DFT results

r2SCAN predicts that TaTiHf4Nb2Si8 (space group Cmmm) has a V/N of 16.3 Å³/atom.
PBE gives B₅N₂P₃ (space group Imm2, #44) a V/N of 9.3 Å³/atom.
PET-OMat-S (machine-learned potential) predicts that LiCaZr₂Pt₁₂ (space group I4/mmm, #139) has a V/N of 16.3 Å³/atom.
PBEsol gives RuNi (space group R3̄m, #166) a V/N of 12.0 Å³/atom.
r2SCAN predicts that ferruccite (NaBF₄) (remark: doubtful) has a V/N of 11.4 Å³/atom. Experiment gives it a volume of 12.11 Å³/atom (diffraction).
PBEsol gives HfZrN2 (space group P4/mmm) a V/N of 11.6 Å³/atom.
SevenNet-0+D3(BJ) (machine-learned potential) predicts that alumotantite (AlTaO₄) has a V/N of 10.1 Å³/atom. In experiments on AlTaO4 (Pbcn), the volume is 10.06 Å³/atom (diffraction).
PET-OMat-S (machine-learned potential) predicts that InGaPSb (space group R3m) has a V/N of 28.1 Å³/atom.
PBEsol predicts that CoCuSi₄ (space group R3̄m, #166) has a V/N of 13.4 Å³/atom.
PET-OMat-S (machine-learned potential) gives PbCdSSe (space group P6₃mc, #186) a V/N of 29.8 Å³/atom.
PBEsol predicts that Ge₄Si₃C (space group Cm, #8) has a V/N of 18.7 Å³/atom.
PBEsol gives Sn2GeSiO8 (space group C2) a V/N of 16.1 Å³/atom.
PBEsol gives Sc5In3N8 (space group Cmm2) a V/N of 11.7 Å³/atom.
r2SCAN predicts that Cd₂Zn₂S₃Te (space group Pm, #6) has a V/N of 24.6 Å³/atom.
PW91 gives ZrSiO4 (space group I-4m2) a V/N of 23.9 Å³/atom. Experimentally, ZrSiO4 (I41/amd) has a volume of 10.91 Å³/atom (diffraction).
PET-OMat-S (machine-learned potential) predicts that GaAl₃Sb₄ (space group Amm2, #38) has a V/N of 30.2 Å³/atom.
r2SCAN+D3(BJ) predicts that AlBN2 (space group P-4m2) has a V/N of 8.0 Å³/atom.
PBE predicts that YSc₅N₆ (space group C2/m, #12) has a V/N of 12.0 Å³/atom.
PET-OMat-S (machine-learned potential) predicts that SiGe (space group P6̄m2, #187) has a V/N of 22.0 Å³/atom.
r2SCAN gives MgZnBi4O12 (space group Pm) a V/N of 13.2 Å³/atom.
SevenNet-0 (machine-learned potential) predicts that CdHfO₃ (space group C2/m, #12) has a V/N of 14.1 Å³/atom.
PBEsol predicts that BaSn3 (space group P63/mmc) has a V/N of 30.5 Å³/atom. In experiments on BaSn3 (P63/mmc), the volume is 30.93 Å³/atom (120 K, diffraction).
MACE-MPA-0 (machine-learned potential) predicts that Si₃C₂Sn (space group Cmc2₁, #36) has a V/N of 14.6 Å³/atom.
PBE gives Al₄NiAg₃ (space group R3̄m, #166) a V/N of 15.7 Å³/atom.